| crystal | symmetry | method | volume per atom [A^3/atom] | experiment |
|---|---|---|---|---|
| WHg2TlF6 | Immm | DFT-PBEsol | 22 | - |
| CaZnO2 | P3_121, #152 | MACE-MPA-0 (machine-learned potential) | 14 | - |
| BeTlCl3 | C2/m, #12 | PET-OMat-S (machine-learned potential) | 28 | - |
| SrNi2Ga2 | P4/nmm, #129 | DFT-PBEsol | 17 | - |
| Rb2WBr6 | Fm-3m, #225 | PET-MAD-S 1.6 (machine-learned potential) | 32 | volume = 32.06 Å³/atom (diffraction) |
| Sr2NH | P-3m1, #164 | PET-OMAD-S (machine-learned potential) | 19 | - |
| LaY2Mn4Sn4 | Immm, #71 | PET-OMat-S (machine-learned potential) | 23 | - |
| NaBC | P6_3/mmc, #194 | DFT-PBEsol | 9 | - |
| HfZrTaNbSn2 | C2, #5 | PET-OMat-S (machine-learned potential) | 21 | - |
| TaMnCoAl | F-43m, #216 | DFT-PBEsol | 13 | - |
| BaMgAg | Pnma, #62 | DFT-r2SCAN | 31 | - |
| SrCo2GeN | Cmcm, #63 | r2SCAN+rVV10 | 14 | - |
| LiMg2ScTe4 | Fmm2 | PET-OMat-S (machine-learned potential) | 34 | - |
| CaTeMoO6 | P-42_1m, #113 | rev-vdW-DF2 | 14 | - |
| CsRbAg2SSe | Pm, #6 | PET-MAD-S 1.6 (machine-learned potential) | 37 | - |
| In2AlP3 | Cm, #8 | DFT-r2SCAN | 24 | - |
| ScRhPt2 | C2/m | DFT-r2SCAN | 15 | - |
| Cd2ZnHg3S5Te | P1, #1 | DFT-r2SCAN | 26 | - |
| PdAg8 | I4/mmm, #139 | N12 | 17 | - |
| IrI3 | C2/m, #12 | rev-vdW-DF2 | 34 | - |
| LaScI2Br2 | Pm, #6 | vdW-DF-C09 | 32 | - |
| Ti3Ni2 | P4/mmm, #123 | DFT-PBEsol | 14 | - |
| BaMgGe | Pnma, #62 | mBEEF | 29 | BaMgGe (P4/nmm): volume = 28.42 Å³/atom (diffraction) |
| Y4CuZn2Ga | R-3m, #166 | DFT-PBEsol | 21 | - |